DFT-PBEsol run on MnV2S2Se2 in C2/m, spins 120° spiral finished: net moment = 0.00 μB per atom
hybrid DFT (HSE06) run on In₈N₃As₄P in P3m1 finished: density of states within about 0.4 eV of the Fermi level = 0.074 states/eV per atom
DFT-PBEsol run on BeAu2SiTeSe3 in P1 finished: mean electron mass = 0.14 electron masses
DFT (LDA) run on L12 NbRu₃ finished: density of states within about 0.2 eV of the Fermi level = 1.110 states/eV per atom, mean Fermi velocity = 4.837 10⁵ m/s
rev-vdW-DF2 run on H2Zn2O3 in P-3m1 finished: elastic constant C33 = 86.84 GPa, elastic constant C44 = 16.74 GPa, Poisson's ratio (Hill average) = 0.311
vdW-DF2 run on Mo₃V in Cmcm finished: density of states within about 0.2 eV of the Fermi level = 0.606 states/eV per atom
DFT-PBEsol run on RbIF₆ in R3̄m finished: shear modulus (Hill average) = 6.69 GPa, Young's modulus (Hill average) = 17.45 GPa, elastic constant C11 = 29.12 GPa, elastic constant C12 = 14.07 GPa, elastic constant C13 = 6.04 GPa
hybrid DFT (HSE06) run on Na₃LiAl₄C₄ in P6̄m2 finished: calculated smallest direct gap = 0.743 eV
DFT (r2SCAN) run on CaRh2S6 in P-31m (remark: doubtful: the average over energy may be far from the value at the Fermi level itself, and can even change the other way) finished: density of states within about 0.2 eV of the Fermi level = 0.419 states/eV per atom
DFT (r2SCAN) run on SrRhAg₂F₈ in I4̄m2, at 8 GPa finished: net moment = 0.08 μB per atom
r²SCAN+SOC run on MgLaIrGe2 in C2 (remark: doubtful: it includes the strain energy of another functional's geometry) finished: energy of formation = -0.71 eV per atom
BLYP run on BaNiGe₂ in Cmcm finished: density of states within about 0.2 eV of the Fermi level = 0.665 states/eV per atom
PBEsol+D3(BJ) run on SnBr₄ (tin(IV) bromide) in C2/c, at 8 GPa finished: calculated smallest direct gap = 1.925 eV
PBEsol+DMFT run on MoNi₇ in Fm3̄m finished: largest lasting moment of a d shell in the paramagnet = 0.416 μB, largest instantaneous moment of a d shell = 1.795 μB, mass enhancement of the quasiparticles = 1.804
SevenNet-l3i5 (machine-learned potential) run on Sr₂ScNbO₆ in Fm3̄m finished: longitudinal speed of sound in a polycrystal = 7.294 km/s, transverse speed of sound in a polycrystal = 4.120 km/s, elastic Debye temperature = 569.7 K
HSE12 run on W₂Co₃Cu in R3̄m (remark: without LO-TO splitting) finished: top optical phonon = 418 cm⁻¹
LAK run on TaOsP in Pnma finished: density of states within about 0.4 eV of the Fermi level = 0.297 states/eV per atom
WC run on TiMnPt2 in P4/mmm finished: density of states within about 0.2 eV of the Fermi level = 0.735 states/eV per atom, mean Fermi velocity = 3.492 10⁵ m/s, spin polarisation near the Fermi level = -43.15 %, largest spin moment on one atom = 2.836 μB, orbital moment of the most magnetic element = 0.049 μB
DFT (r2SCAN) run on WCl₃ (tungsten(III) chloride) in Pm3̄m finished: density = 4.474 g/cm³, mean distance to the nearest neighbour = 2.379 Å, lattice constant a = 4.758 Å, mean distance from the W site to its 6 nearest neighbours = 2.379 Å
hybrid DFT (HSE06) run on W2O5 in C2/c, -3% biaxial strain in the (001) plane (remark: doubtful) finished: calculated smallest direct gap = 0.562 eV
hybrid DFT (HSE06) run on Ta₂WMo₆ in C2/m finished: energy of formation = -0.11 eV per atom
DFT (r2SCAN) run on Mg3Pd2Zn in Cmmm finished: energy of formation = -0.53 eV per atom
DFT (LDA) run on L12 Pt₃Ag in Pm3̄m, +1% uniaxial strain along [110] finished: mean Fermi velocity = 4.152 10⁵ m/s
DFT (r2SCAN) run on Lu₂NO in P4/mmm finished: volume = 13.0 Å³ per atom
DFT (r2SCAN) run on HgZn₄Te₅ in R3m, -1% uniaxial strain along [0001] finished: hole mass (harmonic mean over directions) = 0.236 m_e, energy relative to the unstrained cell = 0.733 meV/atom, uniaxial stress, positive in tension = -0.775 GPa
r²SCAN+D3(BJ)-ATM run on C₂₈H₁₆N₂ in C2/c (remark: doubtful) finished: mean electron mass = 4.60 electron masses
rVV10 run on AuScBrI₃ in P1 finished: mean electron mass = 0.37 electron masses
DFT-PBEsol run on Li2CdSiS2Se2 in Cc, +1.5% biaxial strain in the (001) plane finished: hole mass (harmonic mean over directions) = 0.783 m_e, energy relative to the unstrained cell = 2.252 meV/atom, mean in-plane stress, positive in tension = 1.160 GPa
DFT (LDA) run on HgB₂C₈N₈ in P3̄m1, at 1 GPa finished: mean electron mass = 2.26 electron masses
DFT (LDA) run on RbBrF in I4/mmm finished: volume = 24.6 Å³ per atom
HSE03+SOC run on Hf₃Ge₂ in P4/mbm, +2.25% shear strain between [001] and [110] finished: calculated band gap = 0.00 eV [measured: unstrained Hf3Ge2 (P4/mbm): band gap = 0 eV (metallic, no gap)]
r²SCAN+SOC run on YSn₃ in P4/mmm, on the lattice of NpSn3 finished: calculated band gap = 0.00 eV